Benchmark for TbRhIn (P-62m)

Volume. Experiment gives 21.02 Å³/atom (diffraction). Calculations give 21.59 Å³/atom with DFT (PBE) and 21.13 Å³/atom with r2SCAN meta-GGA.